Computed values

According to GGA-PBE, HfO$_{4}$Ti (Pmmm, No. 47) (-0.75% [010] uniaxial strain) (remark: doubtful) has an electron effective mass of 1.01 m_0. At the r²SCAN level, L11 CuPt (R-3m, No. 166) (in the NiPt lattice) (remark: doubtful) shows a density of states within about 0.2 eV of the Fermi energy of 0.385 states/eV per atom. At the AM05 level, C$_{4}$HfTa$_{3}$ (Pm-3m, No. 221) (in the Ta$_{3}$NbC$_{4}$ lattice) shows a density of states within about 0.2 eV of the Fermi energy of 0.267 states/eV per atom. At the LDA level, Ti2IrPtSi4 (Pm) (-3% biaxial strain in the (100) plane) shows a unit-cell parameter a of 5.200 angstrom, a lattice parameter b of 3.812 angstrom, a cell parameter along the c axis of 5.413 angstrom, a crystal density of 9.217 g/cm3, a mean nearest-neighbour (NN) spacing of 2.448 angstrom and a minimum first-shell coordination distance d$_{min}$ of Ti of 2.525 angstrom. According to rev-vdW-DF2, Al$_{3}$AsB$_{2}$N$_{6}$ (P3m1, No. 156) (at p = 3 GPa) has an atomic volume of 9.3 Å^3/atom. According to LAK, NNbTa (Cm, No. 8) (under biaxial strain of +1.5% in the (001) plane) has a density of states within about 0.2 eV of the Fermi energy of 0.321 states/eV per atom. At the r²SCAN level, GeSb2SeTe3 (Imm2) (at 1 GPa) shows an atomic volume of 30.8 Å^3/atom. At the PBE+D3(BJ) level, Al$_{2}$O$_{6}$SnZn (P-3m1, No. 164) (under biaxial strain of +2% in the (0001) plane) (remark: without LO-TO splitting) shows a highest Γ-point phonon frequency of 827 cm-1. According to rSCAN, InNiPt$_{2}$ (C2/m, No. 12) (remark: doubtful: it includes the strain energy of another functional's geometry) has an E$_{form}$ of -0.22 eV/atom. According to optB88-vdW, Ti2CN (R-3m) (+4.5% shear strain between [0001] and [11-20]) has a density of states within about 0.2 eV of the Fermi energy of 0.339 states/eV per atom and an avg. Fermi velocity v$_{F}$ of 5.771 10⁵ m/s. At the PBE+D3(BJ) level, 3R-MoS$_{2}$ (R3m, No. 160) (+1.6% [11-20] uniaxial strain) shows a hole eff. mass (directional harmonic avg.) of 0.655 m_0, an E$_{strained}$ − E$_{unstrained}$ of 2.657 meV/atom and a uniaxial normal stress (compression negative) of 3.211 GPa. Experiment gives unstrained MoS2 (2H, P63/mmc) a hole mass of 0.8 m_e (in the basal plane, 20 K, ARPES). According to GGA-PBE, Hf$_{2}$KO$_{6}$Sc (Amm2, No. 38) (at p = 5 GPa) has a unit-cell parameter a of 8.139 angstrom, a lattice parameter b of 5.647 angstrom, a cell parameter along the c axis of 5.885 angstrom, a crystal density of 6.594 g/cm3, a mean nearest-neighbour (NN) spacing of 2.084 angstrom and a minimum first-shell coordination distance d$_{min}$ of K of 2.824 angstrom. According to GGA-PBEsol, fcc Cu has an elastic tensor component C$_{44}$ of 93.86 GPa. Experimentally, Cu (Fm-3m) has a C44 of 75 GPa (from elastic measurements). At the GGA-PBEsol level, AlInP$_{2}$ (P-4m2, No. 115) (+1% [001] uniaxial strain, lateral dimensions fixed) shows a lowest optical phonon frequency at Γ (imaginary shown as negative) of 97.78 cm-1 and a mean high-frequency relative permittivity of 9.598. At the rev-vdW-DF2 level, Cl$_{3}$CsTl (Fm-3m, No. 225) (under biaxial strain of -3% in the (001) plane) shows a calculated minimum direct band gap of 1.361 eV. According to GGA-PBEsol, fcc Ni has a bulk elastic modulus of 229 GPa. Experiment gives it a bulk modulus of 176 GPa (fcc, polycrystal).